DFT results

When trigonal LiBSe2 (P3m1) is calculated with PET-OMAD-S (machine-learned potential), the mean atomic volume is 17.8 Å^3/atom. As measured, Cu (Fm-3m) has a volume of 11.81 Å³/atom (diffraction). We ran DFT-PBE on cubic Cu (Fm-3m) and found that its mean atomic volume is 12.0 Å^3/atom. When Ba2OTe (P4/nmm) at ambient pressure is measured, the volume is 31.49 Å³/atom (200 K, diffraction). When Ba2OTe (P3m1) (at 3 GPa) is calculated with SevenNet-0 (machine-learned potential), the mean atomic volume is 36.6 Å^3/atom. When rhombohedral B4NPSb2 (R3m) is calculated with MACE-MPA-0 (machine-learned potential), the mean atomic volume is 13.5 Å^3/atom. We ran PET-OMAD-S (machine-learned potential) on tetragonal ordered Hf0.5Zr0.25Ti0.25O2 (I-42m) and found that its mean atomic volume is 10.8 Å^3/atom. In the lab, InPO4 (Cmcm) shows a volume of 11.75 Å³/atom (diffraction). When orthorhombic InPO4 (Cmmm) is calculated with DFT-PBEsol, the mean atomic volume is 10.0 Å^3/atom. We ran DFT-r2SCAN on Ag12Sn3Sb (Pmm2) (-0.8% uniaxial strain along [001]) and found that its mean atomic volume is 18.9 Å^3/atom. In the lab, SiC (P63mc) shows a volume of 10.36 Å³/atom (6-layer polytype, diffraction). We ran PET-OMAD-S (machine-learned potential) on 6H-SiC (starting from the P63mc structure) and found that its mean atomic volume is 10.3 Å^3/atom. We ran rev-vdW-DF2 on hexagonal TaMoSe4 (P-6m2) ((0001)-plane biaxial strain: +2.4%) and found that its mean atomic volume is 22.1 Å^3/atom. We ran DFT-PBEsol on trigonal Ga2AlN3 (P3m1) and found that its mean atomic volume is 11.1 Å^3/atom. When BaHfNCl (R3m) is calculated with DFT-PBE, the mean atomic volume is 20.4 Å^3/atom. Experimentally, unstrained CdS (P63mc) has a volume of 25.12 Å³/atom (diffraction). We ran Stillinger-Weber (force field) on wurtzite CdS (P63mc) (+1% uniaxial strain along [11-20]) and found that its mean atomic volume is 25.0 Å^3/atom. We ran SevenNet-0 (machine-learned potential) on rhombohedral ScInAl2O6 (R3) ((10-10)-plane biaxial strain: -2%) and found that its mean atomic volume is 10.1 Å^3/atom. When orthorhombic WTiO4 (Cmmm) (uniaxial strain ε = +0.8% along [010]) is calculated with DFT-PBE, the mean atomic volume is 11.1 Å^3/atom. In the lab, CuGaI4 (I-4) at ambient pressure shows a volume of 35.91 Å³/atom (diffraction). We ran PET-OMat-S+D3(BJ) (machine-learned potential) on monoclinic CuGaI4 (P2/m) (under an applied pressure of 6 GPa) and found that its mean atomic volume is 25.7 Å^3/atom. When rhombohedral Li2BiNbO6 (R3) is calculated with DFT-PBE, the mean atomic volume is 11.4 Å^3/atom. We ran PET-OMat-S (machine-learned potential) on tetragonal MgY2O4 (I4/mmm) (under an applied pressure of 8 GPa) and found that its mean atomic volume is 11.6 Å^3/atom. We ran DFT-PBEsol on tetragonal Sr2ZnH6 (I4/mmm) and found that its mean atomic volume is 11.2 Å^3/atom. When cubic ordered Zr0.75Ti0.25O2 (Pm-3m) is calculated with DFT-r2SCAN, the mean atomic volume is 10.6 Å^3/atom. When cubic ordered Ba0.5Sr0.5ZrO3 (Fm-3m) is calculated with DFT-r2SCAN, the mean atomic volume is 14.6 Å^3/atom. We ran DFT-PBEsol on orthorhombic CoNi3Si8 (Pmmm) (under an applied pressure of 5 GPa) and found that its mean atomic volume is 12.4 Å^3/atom. When rhombohedral Eu5Mn2Si6 (R-3m) is calculated with PBE+U, the mean atomic volume is 25.2 Å^3/atom. When orthorhombic ScNbMo2Fe2 (Imm2) (uniaxial strain ε = -1% along [010]) is calculated with PW91, the mean atomic volume is 15.3 Å^3/atom. When tetragonal ordered Zr0.5Ti0.5S2 (P-4m2) is calculated with DFT-PBE, the mean atomic volume is 19.6 Å^3/atom.